When barium hexafluorozirconate (R3̄m, #166) is calculated with hybrid DFT (HSE06), the calculated minimum direct energy gap is 8.79 eV and the calculated E_g (with SOC) is 8.78 eV.

Measurements on Ag3PS4 (Pmn21) find a band gap of 2.43 eV (powder, diffuse reflectance). We ran hybrid DFT (HSE06) on silver thiophosphate (P4̄3n, #218) and found that its calculated minimum direct energy gap is 1.87 eV and its calculated E_g (with SOC) is 1.86 eV.